According to r2SCAN+U, delafossite CuFeO2 in R-3m, No. 166 has a bulk modulus K of 159 GPa. When it is measured, the bulk modulus is 156 GPa (3-layer polytype, powder, high-pressure XRD to 10 GPa).
At the r2SCAN level, AlInO5Sr2 in Pbcn, No. 60 shows a ΔHf of -2.81 eV/atom.
At the r2SCAN+DMFT at 600 K with a fixed double counting, paramagnetic level, Bi4Co3Rh in P-3m1, No. 164 (double counting: fixed, bands: r2scan, kelvin: 600) shows a DMFT bandgap Eg in the PM phase of 0.0 eV, a largest persistent on-site moment along one axis in the paramagnetic DMFT solution of 0.67 μ_B and a largest DMFT instantaneous on-site magnetic moment (z component) of 1.50 μ_B.
According to PBEsol+DMFT at 600 K, paramagnetic, MnNa4O4 in P-1, No. 2 (double counting: following, bands: pbesol, kelvin: 600) has a paramagnetic DFT+DMFT gap of 0.6 eV, a largest persistent on-site moment along one axis in the paramagnetic DMFT solution of 2.88 μ_B and a largest DMFT instantaneous on-site magnetic moment (z component) of 3.09 μ_B.
At the r2SCAN level, the (101) surface of Na2Mg3Pb2 in P42/mcm shows a surface formation energy of 0.46 J m-2.
According to r2SCAN+rVV10, Fe3Sb2 in C2/m, No. 12 has a density of 7.17 g/cc, a formation energy with respect to competing phases of 58 meV atom⁻¹, an atomisation energy per atom of 4.02 eV/atom and a total DOS at the Fermi energy of 0.51 per eV per atom.
At the r2SCAN level, the (021) face of MgO4Pt3 in Cmmm, No. 65 shows an E_vac − E_VBM of 5.19 eV.
According to PBEsol+DMFT at 600 K with a fixed double counting, paramagnetic, Mo2MnRu3Al2 in Pn-3m (double counting: fixed, bands: pbesol, kelvin: 600) has a DMFT bandgap Eg in the PM phase of 0.0 eV, a mass renormalisation factor within DMFT of 1.23, an electronic specific heat coefficient γ per formula unit from dynamical mean-field theory of 8.6 mJ/(mol K²), a largest persistent on-site moment along one axis in the paramagnetic DMFT solution of 0.42 μ_B and a largest DMFT instantaneous on-site magnetic moment (z component) of 2.03 μ_B.
At the r2SCAN level, B18MnTi8 in R-3m, No. 166 shows a ΔHf of -1.01 eV/atom.
According to PBEsol, CeHSe in I41md has a ΔE(f → empty bands) in the Hubbard-I limit of 2.8 eV.
At the r2SCAN level, Co2RhSi in P-3m1, No. 164 shows a volume of 12.1 A^3/atom.
According to r2SCAN+rVV10, CuO5TeTi in P2_1/c, No. 14 has a FM stabilisation energy against the most favourable competing order of -8 meV per magnetic atom.
At the r2SCAN+rVV10 level, BrCuHO in P-1, No. 2 shows a magnetization M of 0.00 μB/atom.
At the r2SCAN level, Fe3Si4B in I4/mcm shows a ΔHf of 0.10 eV/atom.
At the r2SCAN level, B3In2 in P-3m1, No. 164 shows a theoretical bandgap energy of 0.00 eV.
At the r2SCAN+rVV10 level, Ag4S3Zn in P2_1, No. 4 shows a density of 6.62 g/cc, a formation energy with respect to competing phases of 55 meV atom⁻¹ and an atomisation energy per atom of 3.22 eV/atom.